{"compound": "sodium tin sulfide Na4SnS4", "space_group": "P-42_1c", "system": "-1% [110] uniaxial strain", "method": "r²SCAN", "conduction-band effective mass [m0]": 0.36}
{"compound": "RbCsSCl6", "space_group": "P4/nmm", "method": "GGA-PBEsol", "conduction-band effective mass [m0]": 0.59}
{"compound": "In5P4As", "space_group": "I-4m2", "system": "+0.75% biaxial strain in the (001) plane", "method": "r²SCAN", "conduction-band effective mass [m0]": 0.06}
{"compound": "Sn2S3Se", "space_group": "P3m1", "system": "-1.2% biaxial strain in the (0001) plane", "method": "PBE+D3(BJ)", "conduction-band effective mass [m0]": 0.33}
{"compound": "strontium lead hydride SrPbH4", "space_group": "P4/nmm", "method": "r2SCAN+D3(BJ)", "conduction-band effective mass [m0]": 0.15}
{"compound": "strontium selenide SrSe", "space_group": "Fm-3m", "method": "GGA-PBEsol", "conduction-band effective mass [m0]": 0.36}
{"compound": "CaLaScO4", "space_group": "I4mm", "method": "GGA-PBEsol", "conduction-band effective mass [m0]": 0.69}
{"compound": "LuY2Ni3Sb3", "space_group": "P3m1", "method": "GGA-PBE", "remark": "doubtful: the gap is so narrow that the bands may be inverted", "conduction-band effective mass [m0]": 0.75}
{"compound": "ordered Cd0.25Mg0.5Zn0.25S0.75Se0.25", "space_group": "Cm", "system": "+1.2% (001) biaxial strain", "method": "GGA-PBEsol", "conduction-band effective mass [m0]": 0.19}
{"compound": "GaBP2", "space_group": "R3m", "system": "+0.8% (0001) biaxial strain", "method": "r2SCAN+D3(BJ)", "conduction-band effective mass [m0]": 0.32}
{"compound": "magnesium zinc sulfide Mg6ZnS7", "space_group": "R-3m", "method": "r2SCAN+D3(BJ)", "conduction-band effective mass [m0]": 0.43}
{"compound": "corundum-type Ga2O3", "system": "+1% [0001] uniaxial strain", "method": "GGA-PBEsol", "conduction-band effective mass [m0]": 0.22, "experiment": "Ga2O3 (alpha (corundum, rhombohedral), R-3c): electron mass = 0.316 m_e (film, along c, infrared ellipsometry)"}
{"compound": "Mg3AsH3", "space_group": "Pm-3m", "method": "LDA", "conduction-band effective mass [m0]": 0.24}
{"compound": "HfGeO4", "space_group": "P321", "system": "0.5 GPa", "method": "GGA-PBEsol", "conduction-band effective mass [m0]": 0.66}
{"compound": "ordered AlSe0.5S0.5", "space_group": "R3m", "system": "lattice fixed to that of Ga2SeS", "method": "PBE+D3(BJ)", "conduction-band effective mass [m0]": 0.45}
{"compound": "GaSe", "system": "sheet", "method": "GGA-PBEsol", "conduction-band effective mass [m0]": 0.25}
{"compound": "ordered Hf0.25Zr0.75O2", "space_group": "Pm", "system": "ε_biax = +2.4% in the (001) plane, all other strains zero", "method": "LDA", "remark": "doubtful", "conduction-band effective mass [m0]": 1.51}
{"compound": "ordered Sn0.5GeSi1.5N4", "space_group": "C2", "system": "+1% (001) biaxial strain", "method": "GGA-PBEsol", "conduction-band effective mass [m0]": 0.30}
{"compound": "SbTaO4", "space_group": "Cmmm", "method": "GGA-PBE", "conduction-band effective mass [m0]": 0.46}
{"compound": "ordered Hg0.5Zn0.5S", "space_group": "P2", "system": "+1.2% [001] uniaxial strain", "method": "GGA-PBEsol", "conduction-band effective mass [m0]": 0.13}
{"compound": "ordered Sn0.5Si0.5C", "space_group": "P3m1", "method": "LDA", "conduction-band effective mass [m0]": 0.33}
{"compound": "sodium lanthanum hafnium oxide NaLaHf2O6", "space_group": "P4/mmm", "method": "LDA (VWN)", "remark": "doubtful", "conduction-band effective mass [m0]": 1.17}
{"compound": "barium titanium oxide Ba3Ti2O7", "space_group": "Fmm2", "system": "ε_biax = +2% in the (001) plane, all other strains zero", "method": "r2SCAN+rVV10", "conduction-band effective mass [m0]": 1.21}
{"compound": "lead zirconium tin oxide Pb2ZrSnO6", "space_group": "R3m", "method": "GGA-PBEsol", "conduction-band effective mass [m0]": 0.35}
{"compound": "MgGeO3", "space_group": "C2/m", "system": "+1.5% [100] uniaxial strain", "method": "WC", "conduction-band effective mass [m0]": 0.34}
{"compound": "titanium nickel silicide TiNiSi", "space_group": "F-43m", "method": "r²SCAN", "conduction-band effective mass [m0]": 0.89}
{"compound": "Sr2ZrSnO6", "space_group": "I4/m", "system": "+2% biaxial strain in the (110) plane", "method": "PBE+SOC", "remark": "doubtful", "conduction-band effective mass [m0]": 0.50}
{"compound": "ferroelectric orthorhombic HfO2", "system": "+2% [100] uniaxial strain", "method": "GGA-PBEsol", "remark": "doubtful", "conduction-band effective mass [m0]": 1.56}
{"compound": "cesium lead tin fluoride Cs2PbSnF6", "space_group": "P4/mmm", "method": "r²SCAN", "conduction-band effective mass [m0]": 0.40}
{"compound": "cesium lead tin chloride Cs2PbSnCl6", "space_group": "P4/mmm", "method": "GGA-PBE", "conduction-band effective mass [m0]": 0.25}
{"compound": "ordered MgSn0.5Ge0.5O3", "space_group": "R3", "system": "+1% (0001) biaxial strain", "method": "GGA-PBE", "conduction-band effective mass [m0]": 0.29}
{"compound": "potassium lanthanum hafnium oxide KLaHf2O6", "space_group": "Amm2", "method": "AM05", "conduction-band effective mass [m0]": 0.58}